Calculated properties

Formula & Space group & System & Theory & Remark & Result & experiment \\
\hline
TiVSi4 & F222 & +2% biaxial strain in the (100) plane & GGA-PBE & - & density of states within about 0.2 eV of the Fermi energy 0.383 states/eV per atom; ΔE vs. the undeformed cell 12.90 meV/atom; average in-plane stress (σ$_{xx}$ + σ$_{yy}$)/2 (tensile > 0) 7.007 GPa & - \\
lithium tellurite & No. 9 & +0.5% isotropic strain within the (100) plane & LDA & - & calculated minimum direct energy gap 3.044 eV & - \\
Sn2S3Se & Pm & - & r²SCAN+rVV10 & - & calculated bandgap energy 1.32 eV & - \\
beta-tin nitride & - & - & PET-MAD-S 1.6 (machine-learned potential) & - & c$_{44}$ 30.93 GPa; ν$_H$ 0.371; H$_V$ (empirical estimate) 4.937 GPa; longitudinal wave velocity of the polycrystalline aggregate 5.234 km/s; isotropic aggregate V$_S$ 2.367 km/s; θ$_D$ from elastic constants 310.6 K & Sn3N4 (Fd-3m): nanoindentation hardness 13 GPa (polycrystal, load 0.003 N, nanoindentation) \\
tantalum digermanide & No. 139 & - & GGA-PBE & - & density of states within about 0.2 eV of the Fermi energy 0.285 states/eV per atom; mean Fermi speed 7.742 10⁵ m/s & - \\
EuPbS$_2$ & No. 166 & - & PBEsol+U & - & net spin moment 1.75 μ_B/atom & - \\
SrCdAsBr & No. 25 & - & GGA-PBEsol & - & lowest optical phonon frequency at Γ (imaginary shown as negative) 38.30 cm-1 & - \\
indium suboxide & No. 224 & - & PET-OMAD-S (machine-learned potential) & without LO-TO splitting & highest Γ-point phonon frequency 326 cm-1 & - \\
magnesium metagermanate & No. 8 & [010], [100] shear strain component = +3% & rigid-ion Morse (force field) & - & ΔE vs. the undeformed cell 2.175 meV/atom; τ$_{shear}$ 2.137 GPa & - \\
In$_3$AsSb$_2$ & No. 119 & - & GGA-PBEsol & without LO-TO splitting & highest Γ-point phonon frequency 193 cm-1 & - \\
TaTi2PdSi4 & Pmmm & at 10 GPa & GGA-PBEsol & - & density of states within about 0.2 eV of the Fermi energy 0.647 states/eV per atom & - \\
MgCd2Zn3O6 & P3m1 & - & PET-OMat-S (machine-learned potential) & - & cell volume per atom 13.8 Å³/atom & - \\
SbBN2 & P3m1 & at 4 GPa & GGA-PBEsol & - & density of states within about 0.2 eV of the Fermi energy 0.217 states/eV per atom; mean Fermi speed 4.961 10⁵ m/s & - \\
tungsten dioxide & - & sheet & GGA-PBE & - & VBM depth below vacuum 6.45 eV & - \\
cubic GeTe & Fm-3m & - & GGA-PBE & - & lattice parameter along the a axis 5.998 angstrom; D$_{calc}$ 6.165 g cm⁻³; ⟨d$_{NN}$⟩ 2.999 angstrom & a = 5.996 Å (rock salt), density 6.14 g/cm³ (halite) \\
RuCo2NiSi8 & R3m & - & r²SCAN & - & density of states within about 0.4 eV of the Fermi energy 0.291 states/eV per atom & - \\
GaAl3 & Cmmm & - & GGA-PBEsol & doubtful & mean Fermi speed 11.31 10⁵ m/s & - \\
CoCu & P3m1 & +0.5% biaxial strain in the (0001) plane & AM05 & - & calculated bandgap energy 0.00 eV & - \\
RuIr$_2$VO$_8$ & No. 35 & cell parameters taken from RuIr$_2$NbO$_8$ & GGA-PBEsol & - & ⟨d$_{NN}$⟩ 1.959 angstrom; average of the 6 shortest interatomic distances from the V site 1.944 angstrom & - \\
TaNb$_3$C$_4$ & No. 187 & +2.4% isotropic strain within the (0001) plane & GGA-PBE & - & calculated bandgap energy 0.00 eV & - \\
Li2VBiO6 & R3 & - & PET-OMAD-S+D3(BJ) (machine-learned potential) & - & G$_{VRH}$ 44.59 GPa; polycrystalline Young's modulus (Hill) 112.9 GPa; c$_{11}$ 194.1 GPa; c$_{12}$ 89.33 GPa; c$_{13}$ 18.76 GPa; c$_{33}$ 124.7 GPa & - \\
rutile MgF2 & P42/mnm & at 7.5 GPa & r²SCAN & - & lattice parameter along the a axis 4.507 angstrom; unit-cell edge length c 2.984 angstrom; D$_{calc}$ 3.413 g cm⁻³; ⟨d$_{NN}$⟩ 1.925 angstrom; distance from magnesium to the closest atom in its first coordination shell 1.925 angstrom; longest Mg–neighbour distance in the first coordination sphere 1.954 angstrom & MgF2 (P42/mnm) at ambient pressure: density 3.18 g/cm³ (Irtran 1); MgF2 (sellaite, rutile type, P42/mnm) at ambient pressure: a = 4.621, c = 3.05 Å (291 K, X-ray diffraction) \\
Zr$_3$TiSe$_8$ & No. 121 & - & GGA-PBEsol & - & formation enthalpy -1.04 eV per atom & - \\
antifluorite K2Se & Fm-3m & +3% biaxial strain in the (001) plane, other dimensions held & LDA & - & m$_e$* 0.30 m₀ & - \\
CoPtNi$_2$ & No. 166 & - & vdW-DF & - & density of states within about 0.2 eV of the Fermi energy 1.332 states/eV per atom; mean Fermi speed 2.891 10⁵ m/s; spin polarization near the Fermi level -73.01 %; highest spin magnetic moment among all atomic sites 1.787 Bohr magnetons & - \\
LuNiZn & No. 62 & - & GGA-PBE & - & formation enthalpy -0.50 eV per atom & - \\
LaPt$_2$GeSi & No. 25 & +4.5% biaxial strain in (100), no Poisson relaxation & PET-OMat-S (machine-learned potential) & - & ΔE vs. the undeformed cell 62.59 meV/atom; average in-plane stress (σ$_{xx}$ + σ$_{yy}$)/2 (tensile > 0) 10.38 GPa & - \\
SnGe$_2$ & No. 139 & - & MACE-MPA-0 (machine-learned potential) & doubtful: it relaxed to a cell whose proportions differ from the given one's by over 8% & cell volume per atom 22.3 Å³/atom & - \\
Sn$_2$Ge$_3$SiN$_8$ & No. 5 & +3.6% biaxial strain in (001), no Poisson relaxation & GGA-PBE & - & ⟨d$_{NN}$⟩ 1.885 angstrom; distance from silicon to the closest atom in its first coordination shell 1.802 angstrom; longest Si–neighbour distance in the first coordination sphere 1.808 angstrom & - \\
MoCr$_2$Si$_6$ & No. 21 & -2.4% isotropic strain within the (001) plane & HSE06 & - & calculated bandgap energy 1.05 eV & - \\
WMoS$_2$Se$_2$ & No. 187 & -1% isotropic strain within the (0001) plane & PET-OMAD-S+D3(BJ) (machine-learned potential) & without LO-TO splitting & highest Γ-point phonon frequency 459 cm-1 & - \\
cuprite-type silver oxide & - & +1.6% biaxial strain in (001), no Poisson relaxation & GGA-PBEsol & - & ΔE vs. the undeformed cell 4.193 meV/atom; average in-plane stress (σ$_{xx}$ + σ$_{yy}$)/2 (tensile > 0) 2.596 GPa & - \\